Within vdW-DF3-opt2, Ru2PtNi (Cmmm) (+0.8% (100) biaxial strain) is found to have a DOS near E_F (about ±0.2 eV) of 1.522 states/eV per atom, a mean carrier speed at the Fermi energy of 3.495 10⁵ m/s, a strain energy E_s of 2.216 meV atom⁻¹ and a mean in-plane stress σ_∥ (positive = tensile) of 3.424 GPa.
Within DFT-PBEsol, HfTiBS (P-3m1) is found to have an electrical resistivity at 300 K of 29.1 micro-ohm cm.
AgCu5 (P4/mmm) (under uniaxial strain of +1.5% in the [110] direction) was studied in hybrid DFT (HSE06), where its lowest zone-center optical phonon frequency (negative if imaginary) equals 70.09 cm-1.
Within DFT (r2SCAN), CaLaPdCu (F-43m) is found to have an average volume per atom of 23.2 Å³/atom.
ZrRuBr6 (P31m) was studied in DFT (LDA), where its calculated E_gap equals 1.15 eV.
Within r2SCAN+D3(BJ), ZnGa2SnO6 (P-3m1) is found to have a calculated E_gap of 0.19 eV.
Within hybrid DFT (HSE06), ordered AlP0.5As0.5 (P-4m2) (under 1 GPa pressure) is found to have a calculated direct gap E_g,dir of 2.140 eV.
Within DFT (r2SCAN), Ti4C3 (C2/m) is found to have a density of 4.681 g/cm³, a mean nearest-neighbour (NN) spacing of 2.099 Å, an a-axis lattice constant of 11.19 Å, a cell length b of 3.093 Å, a unit-cell edge length c of 5.251 Å and a lattice angle β of the conventional cell of 117.3 deg.
HfPtSi (P63mc) was studied in DFT (r2SCAN), where its average volume per atom equals 16.9 Å³/atom. Experiment gives HfPtSi (Pnma) a volume of 15.91 Å³/atom (diffraction).
Within DFT-PBEsol, Zr2GaN (R3m) is found to have a calculated E_gap of 0.00 eV.
BeCd2Te3 (P3m1) was studied in r2SCAN+rVV10 (remark: doubtful: it includes the strain energy of another functional's geometry), where its formation energy per atom equals -0.41 eV/atom.
Ti2CS (R3m) (at the lattice parameters of Hf2CS) was studied in SCAN (remark: doubtful: the average over energy may be far from the value at the Fermi level itself, and can even change the other way), where its DOS near E_F (about ±0.2 eV) equals 0.252 states/eV per atom.
Ag2InBS4 (I-4) (+3% (001) biaxial strain) was studied in DFT-PBEsol (remark: doubtful), where its mean electronic dielectric constant ε_∞ equals 8.123 and its long-wavelength index of refraction (isotropic average) equals 2.850.
Sn5SiO12 (Cm) was studied in DFT-PBEsol (remark: doubtful: the cell and its end members may not have kept one structure), where its alloy formation enthalpy from the Ibam parent compounds SiO2 and SnO2 equals 50.22 meV atom⁻¹.
ordered P2Se0.5S0.5 (P-1) was studied in vdW-DF3-opt2 (remark: doubtful: the gap is so narrow that the bands may be inverted), where its effective mass of electrons equals 0.32 mₑ.
In4BAs5 (R3m) was studied in DFT (r2SCAN), where its DOS near E_F (about ±0.2 eV) equals 0.040 states/eV per atom.
Within DFT-PBEsol, CuRuCo4Ni4 (P2/m) is found to have an alloy formation enthalpy from the R-3m parent compounds RuCo2Ni2 and CuCo2Ni2 of 22.35 meV atom⁻¹, a Poisson's ratio (Hill) of 0.299, a longitudinal sound speed in the polycrystalline material of 6.266 km/s, a polycrystalline shear wave velocity of 3.355 km/s and a θ_D from elastic constants of 503.9 K.
Within r2SCAN+D3(BJ)-ATM, SrYInSnO6 (R3) is found to have a static dielectric constant κ of 12.6.
SrRhO6I (P312) was studied in BLYP, where its effective mass of electrons equals 1.63 mₑ.
Within vdW-DF-cx, D022 VAl3 (I4/mmm) is found to have a DOS near E_F (about ±0.2 eV) of 0.249 states/eV per atom and a mean carrier speed at the Fermi energy of 2.004 10⁵ m/s.
Within DFT (r2SCAN), GeSn2 (P3m1) is found to have a density of 5.505 g/cm³, a mean nearest-neighbour (NN) spacing of 2.683 Å, an a-axis lattice constant of 4.447 Å, a unit-cell edge length c of 21.84 Å and an avg. NN distance at the Sn site (4 neighbors) of 2.756 Å.
Within MS0, Ca4PBr5 (C2/m) is found to have an average volume per atom of 31.3 Å³/atom.
Mg2GeSiN4 (I-4) was studied in PET-OMat-S (machine-learned potential) (remark: without LO-TO splitting), where its highest optical phonon frequency at Γ equals 789 cm-1.
ScGe2NbO8 (I-4) was studied in CAM-B3LYP, where its average volume per atom equals 10.0 Å³/atom.